InBiAu (space group F-43m)
functional: BEEF-vdW
atomic volume: 28.6 Å³/atom

WSrS4 (space group I41/a)
functional: r2SCAN+SOC
atomic volume: 26.4 Å³/atom

ordered Sn0.75Si0.25O2 (space group P-4m2), under an applied pressure of 2.5 GPa
functional: r2SCAN+SOC
atomic volume: 12.2 Å³/atom

Al2Mo3Ru3 (space group R32)
functional: DFT-r2SCAN
atomic volume: 14.5 Å³/atom

TiO2 (space group C2/m)
functional: DFT-r2SCAN
atomic volume: 11.7 Å³/atom
experiment: TiO2 (P42/mnm): volume = 10.39 Å³/atom (300 K, diffraction)

Al5MoTi2 (space group Pmmm)
functional: DFT-r2SCAN
atomic volume: 15.5 Å³/atom

wurtzite CdSe (space group P63mc), at 1 GPa
functional: PET-MAD-S 1.6 (machine-learned potential)
atomic volume: 28.3 Å³/atom
experiment: CdSe (P63mc) at ambient pressure: volume = 28.05 Å³/atom (diffraction)

Zr2Hf2As (space group P-3m1)
functional: DFT (LDA)
atomic volume: 20.9 Å³/atom

BeMn3Ta2 (space group R-3m)
functional: MACE-MPA-0 (machine-learned potential)
atomic volume: 12.6 Å³/atom

rutile SnO2 (space group P42/mnm)
functional: mBEEF
atomic volume: 12.2 Å³/atom
experiment: volume = 11.97 Å³/atom (diffraction)

MgCaZn3O5 (space group Imm2)
functional: SOGGA
atomic volume: 12.7 Å³/atom

Mg3BeS4 (space group I-42m)
functional: PET-OMAD-S (machine-learned potential)
atomic volume: 20.1 Å³/atom

VYO4 (space group I41/amd)
functional: HISS+SOC
atomic volume: 13.1 Å³/atom
experiment: volume = 13.28 Å³/atom (diffraction)

Al4InN2As3 (space group I-4m2)
functional: LAK
atomic volume: 18.2 Å³/atom

ordered Al0.5In0.5N (space group P-4m2), uniaxial strain ε = +1% along [100]
functional: SOGGA11
atomic volume: 12.8 Å³/atom

LaSc2InN4 (space group I4/mmm)
functional: PET-OMAD-S (machine-learned potential)
atomic volume: 13.4 Å³/atom

ordered Sn0.25Ge0.375Si0.375 (space group Pm)
functional: DFT-PBEsol
atomic volume: 24.3 Å³/atom

MgHf3N4 (space group Pm-3m)
functional: DFT (LDA)
atomic volume: 10.9 Å³/atom

MgSO4 (space group I-4), +1% uniaxial strain along [001]
functional: OFR2
atomic volume: 16.1 Å³/atom
experiment: unstrained MgSO4 (Pnma): volume = 11.39 Å³/atom (300 K, diffraction)

FeB-type TiSi, -0.8% (100) biaxial strain
functional: PET-MAD-S 1.6 (machine-learned potential)
atomic volume: 14.7 Å³/atom

VTiCN (space group P2/m)
functional: PET-OMat-S (machine-learned potential)
atomic volume: 9.4 Å³/atom

Pr2LiO3H (space group Immm)
functional: DFT-r2SCAN
atomic volume: 11.7 Å³/atom

TaLaO4 (space group Cmc21)
functional: MACE-MPA-0+D3(BJ) (machine-learned potential)
atomic volume: 13.8 Å³/atom
experiment: volume = 13.61 Å³/atom (diffraction)

GeO (space group Fm-3m)
functional: r2SCAN+rVV10
atomic volume: 13.1 Å³/atom

zinc-blende BeSe, -1.5% (001) biaxial strain
functional: r2SCAN-L
atomic volume: 16.9 Å³/atom

CuHg2GaSe4 (space group I-4)
functional: DFT-PBEsol
atomic volume: 24.9 Å³/atom

ordered Cs0.5K1.5S (space group P-4m2)
functional: DFT-PBEsol
atomic volume: 35.3 Å³/atom

Pb2SSe (space group I41/amd)
functional: BEEF-vdW
atomic volume: 29.3 Å³/atom

Pt4Ir (space group I4/m)
functional: DFT-PBEsol
atomic volume: 14.8 Å³/atom

AgO (space group P42/mmc)
functional: BLYP
atomic volume: 15.8 Å³/atom
experiment: AgO (C2/c): volume = 13.33 Å³/atom (diffraction)

BiLuO4 (space group P2/c)
functional: DFT-PBEsol
atomic volume: 12.5 Å³/atom

ordered Zr0.5Ti0.5Se2 (space group P-1)
functional: GFN1-xTB (tight binding)
atomic volume: 20.5 Å³/atom
experiment: Zr0.5Ti0.5Se2 (P2/m): volume = 23.13 Å³/atom (diffraction)